Q: What does r²SCAN give for In$_{6}$NP$_{3}$Sb$_{2}$ (#156)?
A: The cell volume per atom is 26.8 A^3/atom.

Task: estimate the GGA-PBEsol result for Co$_{6}$Fe$_{5}$In (#71) (+0.8% (001) biaxial strain).
Answer: net magnetic moment μ 1.95 μB/atom

Task: estimate the r²SCAN result for Pt$_{5}$S (#12).
Answer: calculated bandgap 0.00 eV

Task: estimate the WC result for GaMnNiRh (#47).
Answer: net magnetic moment μ 1.10 μB/atom

Q: What does BLYP give for CIn$_{2}$Sr$_{4}$ (#141)?
A: The electronic DOS in a window of about ±0.4 eV centered on the Fermi energy is 0.948 states/eV per atom.

Task: estimate the HISS result for F$_{6}$KP (#148) (under +3.6% shear between [0001] and [11$\bar{2}$0]) (remark: doubtful: the cell may not be fully relaxed).
Answer: calculated bandgap 11.41 eV

Q: What does r²SCAN give for Al$_{3}$CuIrNiY$_{3}$ (#189)?
A: The heat of formation is -0.69 eV per atom.

Task: estimate the SOGGA result for Ir$_{4}$Ni$_{3}$ (#139).
Answer: electronic DOS in a window of about ±0.2 eV centered on the Fermi energy 1.375 states/eV per atom

Task: estimate the GGA-PBEsol result for CoFe$_{3}$V$_{2}$ (#194).
Answer: heat of formation -0.11 eV per atom

Task: estimate the r²SCAN result for BaSe$_{3}$Ti (#221).
Answer: calculated bandgap 0.00 eV
In experiments on BaSe3Ti (P31c), the band gap is 0.2 eV (lowest absorption edge in polarised infrared transmission).

Task: estimate the r²SCAN result for MgCdSe2 (P4/mmm).
Answer: electronic DOS in a window of about ±0.2 eV centered on the Fermi energy 0.062 states/eV per atom

Task: estimate the HSE result for HfTa$_{2}$W$_{8}$ (#12).
Answer: calculated bandgap 0.00 eV

Q: What does r²SCAN give for GaPd$_{5}$Zr (#123) ([001] axis strained uniaxially by -2%)?
A: The unit cell dimension a is 4.049 Å, the unit-cell parameter c is 6.838 Å, the mass per unit volume is 10.27 g/cm^3, the mean NN distance is 2.593 Å, the shortest Ga–neighbor distance in the first coordination shell is 2.510 Å and the longest Ga bond length in the first coordination shell is 2.510 Å.

Task: estimate the r²SCAN result for C$_{3}$Ga$_{3}$Sc (#194).
Answer: softest optical mode frequency at q = 0 (negative if unstable) 77.43 cm-1

Q: What does HSE give for Br$_{3}$I$_{3}$K$_{2}$S (#42)?
A: The calculated lowest direct bandgap is 1.862 eV.

Q: What does r²SCAN give for HgMg$_{2}$S$_{4}$Zn (#8) (+3% biaxial strain in (010), no Poisson relaxation)?
A: The calculated lowest direct bandgap is 1.515 eV.

Task: estimate the r²SCAN+D3(BJ) result for C$_{4}$H$_{6}$N$_{2}$S$_{2}$Si (#59).
Answer: calculated lowest direct bandgap 3.811 eV

Q: What does GGA-PBEsol give for GaNaS$_{2}$ (#122)?
A: The Debye temperature Θ$_{D}$ from the average sound velocity is 232.7 K.

Task: estimate the PBEsol+SOC result for Ti2Ru (P-3m1).
Answer: electronic DOS in a window of about ±0.2 eV centered on the Fermi energy 1.002 states/eV per atom, largest atomic spin magnetic moment 0.792 μ_B and largest magnitude of the atomic orbital moment μ$_{L}$ 0.019 μ_B

Q: What does LDA give for Pb4SSe2Te (P4mm) (remark: doubtful: the gap is so narrow that the bands may be inverted)?
A: The electron effective mass m* is 0.30 m₀.

Task: estimate the r²SCAN+rVV10 result for Ru2CuAl4 (I4/mmm).
Answer: cell volume per atom 14.0 A^3/atom

Q: What does HSE give for Cd$_{3}$SSe$_{5}$Zn$_{3}$ (#156)?
A: The calculated bandgap is 1.67 eV.

Q: What does PET-MAD-S 1.6 (machine-learned potential) give for NbWMn4 (P-3m1) (+2% biaxial strain in the (0001) plane)?
A: The cell volume per atom is 12.7 A^3/atom.

Q: What does PBE0 give for Ag$_{2}$Li$_{2}$S$_{4}$Ti (#121) ([001] axis strained uniaxially by -2%)?
A: The calculated bandgap is 3.59 eV.

Q: What does GGA-PBEsol give for CsHgSe$_{3}$Y (#63) ([010] axis strained uniaxially by +0.75%)?
A: The directionally averaged hole effective mass (harmonic mean) is 0.395 m₀, the strain energy is 0.129 meV atom⁻¹ and the uniaxial stress (+ tensile, − compressive) is 0.212 GPa.

Task: estimate the HSE result for NbO$_{4}$Yb (#141).
Answer: elastic tensor component C$_{33}$ 274.3 GPa, elastic tensor component C$_{44}$ 13.74 GPa, polycrystalline Poisson's ratio ν (Hill average) 0.391, polycrystalline longitudinal sound velocity 5.416 km/s, transverse sound velocity v$_{t}$ of the polycrystalline aggregate 2.293 km/s and Debye temperature Θ$_{D}$ from the average sound velocity 321.1 K

Task: estimate the r²SCAN result for CdCsMg$_{3}$Sb$_{3}$ (#25).
Answer: transverse sound velocity v$_{t}$ of the polycrystalline aggregate 1.857 km/s and Debye temperature Θ$_{D}$ from the average sound velocity 192.3 K

Task: estimate the PET-OMat-S (machine-learned potential) result for BaSr$_{2}$Zn$_{4}$ (#71).
Answer: G$_{VRH}$ 10.26 GPa, Young's modulus E in the Hill approximation 27.05 GPa, polycrystalline Poisson's ratio ν (Hill average) 0.319, polycrystalline longitudinal sound velocity 2.958 km/s, transverse sound velocity v$_{t}$ of the polycrystalline aggregate 1.526 km/s and Debye temperature Θ$_{D}$ from the average sound velocity 162.1 K

Q: What does MACE-MPA-0 (machine-learned potential) give for PtNi2CuAl4 (P4mm)?
A: The G$_{VRH}$ is 49.29 GPa, the Young's modulus E in the Hill approximation is 134.7 GPa, the elastic tensor component C$_{11}$ is 201.7 GPa, the elastic tensor component C$_{12}$ is 148.8 GPa, the elastic tensor component C$_{13}$ is 158.1 GPa and the elastic tensor component C$_{33}$ is 183.1 GPa.

Task: estimate the HSE result for Br$_{4}$PbTl$_{2}$ (#12) ([100] axis strained uniaxially by -1.2%).
Answer: longest Br bond length in the first coordination shell 3.705 Å and average Poisson strain 0.385 %

Q: What does GGA-PBEsol give for In4N3P (Cm) (+2.4% biaxial strain in the (001) plane)?
A: The cell volume per atom is 18.0 A^3/atom.

Task: estimate the r²SCAN result for rock-salt InTe.
Answer: electronic DOS in a window of about ±0.2 eV centered on the Fermi energy 0.472 states/eV per atom and ⟨v$_{F}$⟩ 9.632 10⁵ m/s